rev-vdW-DF2 gives Sb<sub>4</sub>As<sub>2</sub>TeSe<sub>3</sub> [Cm, monoclinic] a DOS within ~0.4 eV of E<sub>F</sub> of 0.177 states/eV per atom and an energy of mixing ΔE<sub>mix</sub> (reference states: Sb<sub>2</sub>AsTe<sub>2</sub> and Sb<sub>2</sub>AsSe<sub>2</sub>, both in space group C2/m) of 10.27 meV/atom.
DFT-LDA predicts that a freestanding sheet of germanium selenide [R-3m, rhombohedral] (layer count 4) has a valence band maximum below the vacuum level of 4.4 eV. In the lab, GeSe (orthorhombic (GeS-type, Pnma)) shows an ionisation energy of 5.47 eV (photoemission).
HSE gives Ge substituting for Al in La2Ir4AlSn3 [P-4m2] (1 in 4) a substitution energy E<sub>sub</sub> of 0.3 eV.
r²SCAN gives IrCoGeO<sub>6</sub> [P-31m, trigonal] a formation enthalpy of -1.1 eV/atom.
GGA-PBEsol predicts that Sc<sub>4</sub>InGaON<sub>5</sub> [P1, triclinic] (near configuration) has a pair interaction energy (negative = attractive) of 0.436 eV.
HISS gives NbVO<sub>5</sub>(010) surface [P2<sub>1</sub>/m, monoclinic] (t<sub>film</sub> = 9.2 Å) a calculated VBM–CBM gap of 3.9 eV.
GGA-PBEsol predicts that Au<sub>2</sub>GeSb [R-3m, rhombohedral] has a formation enthalpy of 0.0 eV/atom.
r²SCAN gives Pt<sub>2</sub>Zn<sub>4</sub>AlSi(11-20) surface [P-6m2, hexagonal] (t<sub>film</sub> = 10.4 Å) an average nearest-neighbor distance ⟨d<sub>NN</sub>⟩ of 2.493 Å, a slab thickness d between the centres of the outermost atoms of 8.631 Å and a shortest interatomic distance of 2.309 Å.
PET-OMat-S (machine-learned potential) gives a neutral Ga-on-Pd antisite defect in CaPtPdGa<sub>2</sub> [P4/nmm, tetragonal] (vs. pure elements, 30 atoms/cell) (remark: doubtful: it relaxed to a cell whose proportions differ from the given one's by over 8%) a defect formation energy of 1.0 eV.
HSE predicts that the (10-10) surface of Sc2RhGa3 [P63/mmc] (13.6 Å film) has a calculated VBM–CBM gap of 0.0 eV.
HSE gives a neutral Nb vacancy in TaNbFe2B2 [Amm2] (30-atom cell) a DOS within ~0.4 eV of E<sub>F</sub> of 0.269 states/eV per atom, a spin polarisation in the vicinity of the Fermi level of -19.06 %, a total magnetic moment per cell of 24.88 μB and a highest spin magnetic moment among all atomic sites of 3.072 μB.
r²SCAN predicts that neutral interstitial Ga in Sc<sub>7</sub>Ga<sub>3</sub>N<sub>2</sub> [Cmmm, orthorhombic] (vs. pure elements, 24 atoms/cell) has a defect formation energy of 1.1 eV.